According to r2SCAN meta-GGA, HgSbP (Cm) (-0.8% [010] uniaxial strain) has an average DOS within approximately ±0.2 eV of the Fermi level of 0.062 states/eV per atom. At the r2SCAN meta-GGA level, Y<sub>2</sub>HfZrN<sub>2</sub>O<sub>4</sub> (C2) (with the lattice vectors of La<sub>2</sub>HfZrN<sub>2</sub>O<sub>4</sub>) shows a static dielectric constant ε<sub>0</sub> of 61.0. At the r2SCAN meta-GGA level, Rb<sub>2</sub>LiIrBr<sub>6</sub> (P-3m1) (with the lattice vectors of Cs<sub>2</sub>LiIrBr<sub>6</sub>) shows a nearest-neighbor distance averaged over all atoms of 2.753 Å and an average distance from the Rb site to its 18 nearest neighbors of 4.146 Å. According to PET-OMat-S (machine-learned potential), TiMoCAs (P-6m2) has a B<sub>0</sub> of 195 GPa. According to WC, zinc-blende GaN has a computed min. direct gap of 1.588 eV. Experiment gives it a band gap of 3.23 eV (zincblende, 298 K). According to DFT (PBEsol), beta-SrBr<sub>2</sub> has a polycrystalline shear modulus in the Voigt-Reuss-Hill approximation of 11.38 GPa, an E<sub>VRH</sub> of 30.48 GPa, an elastic tensor component C<sub>11</sub> of 63.04 GPa, an elastic tensor component C<sub>12</sub> of 16.05 GPa, an elastic tensor component C<sub>44</sub> of 6.69 GPa and a largest normal-mode wavenumber at the simulation cell's Brillouin-zone center of 137.4 cm^-1. According to r2SCAN meta-GGA, CsRbK2ZnSb2 (R3m) has a minimum optical phonon frequency ω<sub>min</sub> at the Γ point (imaginary modes negative) of 19.85 cm^-1. At the vdW-DF-cx level, Zr<sub>2</sub>Ti<sub>2</sub>SiGe (Imma) (remark: doubtful: it includes the strain energy of another functional's geometry) shows an energy relative to the composition-weighted average of ZrTiSi and ZrTiGe in their P4/nmm forms of 0.367 meV per atom. According to rVV10, Si<sub>2</sub>Se<sub>3</sub> (R-3m) has an average DOS within approximately ±0.2 eV of the Fermi level of 0.376 states/eV per atom, a polycrystalline shear modulus in the Voigt-Reuss-Hill approximation of 15.91 GPa, an E<sub>VRH</sub> of 42.23 GPa, an elastic tensor component C<sub>11</sub> of 94.86 GPa, an elastic tensor component C<sub>12</sub> of 33.20 GPa and an elastic tensor component C<sub>13</sub> of 24.17 GPa. At the AM05 level, Ag<sub>3</sub>Te<sub>2</sub> (P4mm) shows an average DOS within approximately ±0.2 eV of the Fermi level of 0.461 states/eV per atom. According to AM05, BaMnRhP2 (I-4m2) has a cell volume per atom of 18.6 Å³/atom. At the r2SCAN+SOC level, CuAl<sub>5</sub> (P-3m1) shows a cell volume per atom of 15.1 Å³/atom. At the DFT-LDA level, LiO8 (F222) shows a ΔE<sub>f</sub> of -0.63 eV atom⁻¹. At the DSH level, YVO4 (I41/amd) shows a computed band gap E<sub>g</sub> of 5.86 eV. In experiments on it, the optical gap is 3.78 eV (at an unstated temperature, by optical absorption, on a single crystal). At the DD-RSH-CAM level, YAlN2 (P3m1) (+3% uniaxial strain along [1-100], other dimensions held) shows a computed band gap E<sub>g</sub> of 3.05 eV. According to DFT-LDA, YSeCl (Pmmn) has a cell volume per atom of 26.5 Å³/atom. At the rVV10 level, Tl<sub>4</sub>H<sub>4</sub>Te<sub>3</sub>Se (P1) (remark: doubtful: it relaxed to a cell whose proportions differ from the given one's by over 8%) shows a largest normal-mode wavenumber at the simulation cell's Brillouin-zone center of 4218 cm^-1 and an energy relative to the composition-weighted average of TlHSe and TlHTe in their P-1 forms of 2.680 meV per atom. At the DFT-LDA level, NiIr<sub>3</sub> (Pm-3m) (remark: without LO-TO splitting) shows a highest Γ-point phonon frequency of 210 cm^-1. According to PBEsol+SOC, KAg3SnSe4 (P-43m) has a cell volume per atom of 30.7 Å³/atom. According to DFT (PBEsol), Au3Zn (I4/mmm) has a bulk resistivity × MFP, basal plane of 9.692 10⁻¹⁶ Ω m² and an out-of-plane (c-axis) ρλ product of 7.819 10⁻¹⁶ Ω m². According to optB86b-vdW, Y<sub>6</sub>AsPS<sub>4</sub> (C2/m) has an average DOS within approximately ±0.4 eV of the Fermi level of 0.383 states/eV per atom. According to PET-OMat-S+D3(BJ) (machine-learned potential), GaOCl (P21/m) has a cell volume per atom of 19.0 Å³/atom. According to r2SCAN meta-GGA, CsK<sub>3</sub>Au<sub>2</sub>Sb<sub>2</sub> (Pm) has a ΔE<sub>f</sub> of -0.61 eV atom⁻¹. According to CAM-B3LYP, Na<sub>2</sub>BaSrAs<sub>2</sub> (P-4m2) has an energy relative to the composition-weighted average of NaSrAs and NaBaAs in their F-43m forms of 7.518 meV per atom.